PrAlH6 (R-3m): theory against experiment

Lattice constant c: calculated: GGA-PBEsol 6.089 Å | experiment: 6.212 Å (powder, diffraction refinement)
Lattice constant a: calculated: GGA-PBEsol 6.278 Å | experiment: 6.411 Å (powder, diffraction refinement)